Computed values

Within HSE06@PBE, the cadmium metastannate(100) surface (C2/m, monoclinic) (5.8 Å slab) is found to have an electron affinity of 5.99 eV.
Within PBE0@PBE, the In₂AlAs₃(100) surface (I4̄m2, tetragonal) (6.4 Å slab) is found to have an electron affinity of 4.09 eV.
When GeS (Pnma) is measured, the electron affinity is 4.11 eV (photoemission ionisation energy minus band gap). A freestanding sheet of alpha-germanium monosulfide (2-layer-thick film) was studied in vdW-DF-C09, where its electron affinity equals 3.60 eV.
A freestanding sheet of Bi₂InSbTe₆ was studied in PBE+D3(BJ) (remark: doubtful), where its electron affinity equals 4.51 eV.
Within DFT (LDA), the β-germanium nitride(0001) surface (P6₃/m, hexagonal) (4.7 Å slab) is found to have an electron affinity of 6.09 eV.
the CdSiNSb(112̄0) surface (P3m1, trigonal) (3.9 Å slab) was studied in DFT-PBE, where its electron affinity equals 3.27 eV.
Within DFT-PBEsol, the InAl₂PAs₂(010) surface (Cm, monoclinic) (4.1 Å slab) is found to have an electron affinity of 3.74 eV.
When ZnO (wurtzite, P63mc) is measured, the electron affinity is 4.35 eV. Within TPSS, the B3 zinc oxide(110) surface (6.4 Å slab) is found to have an electron affinity of 4.39 eV.
the α-lithium nitride(101̄0) surface (18.8 Å slab) was studied in DFT (r2SCAN) (remark: doubtful: the cell may not be fully relaxed), where its electron affinity equals 1.59 eV.
The (11-20) surface of InGaAlAs3 (P3m1) (4.1 Å film) was studied in PBE+D3(BJ), where its electron affinity equals 3.59 eV.
A freestanding sheet of InSbTeSe₂ was studied in DFT-PBEsol (remark: doubtful), where its electron affinity equals 4.54 eV.
Within DFT (r2SCAN), the YSc₅N₆(100) surface (C2/m, monoclinic) (9.6 Å slab) is found to have an electron affinity of 2.79 eV.
the bismuth selenochloride(001) surface (Pnma, orthorhombic) (7.8 Å slab) was studied in HSE06@PBE, where its electron affinity equals 4.04 eV.
the chalcopyrite copper gallium sulfide(110) surface (7.5 Å slab) was studied in PBEsol+D3, where its electron affinity equals 3.72 eV.
Within DFT-PBEsol, the NaLiS₂(010) surface (C2/m, monoclinic) (11.4 Å slab) is found to have an electron affinity of 3.69 eV.
Within DFT-PBEsol, the marcasite-type ruthenium diarsenide(010) surface (Pnnm, orthorhombic) (12.3 Å slab) is found to have an electron affinity of 4.79 eV.
Within PBE+D3(BJ), the KNaLi₂Te₂(110) surface (Pmma, orthorhombic) (7.0 Å slab) is found to have an electron affinity of 2.64 eV.
Within hybrid DFT (HSE06), the chalcopyrite-type zinc tin antimonide(110) surface (6.8 Å slab) is found to have an electron affinity of 4.59 eV.
Within HSE06@PBE, a sheet of Hf2ZrS6 (C2/m) (2 layers) is found to have an electron affinity of 4.87 eV.
Measurements on CdTe (F-43m) find an electron affinity of 4.28 eV. Within DFT (LDA), the cadmium telluride(110) surface (11.7 Å slab) is found to have an electron affinity of 4.43 eV.
Within HSE06@PBE, the Zn₃O₂S(100) surface (Imm2, orthorhombic) (3.5 Å slab) is found to have an electron affinity of 3.46 eV.
the 4H-germanium(0001) surface (13.3-Å-thick slab passivated with hydrogen) was studied in DFT (r2SCAN), where its electron affinity equals 4.10 eV.
the barium diselenide(010) surface (C2/c, monoclinic) (9.6 Å slab) was studied in r²SCAN+D3(BJ), where its electron affinity equals 3.25 eV.
Experimentally, BN (cubic, F-43m) has an electron affinity of -0.3 eV. Within DFT-PBE, the cubic boron nitride(110) surface (12.8 Å slab) is found to have an electron affinity of 4.15 eV.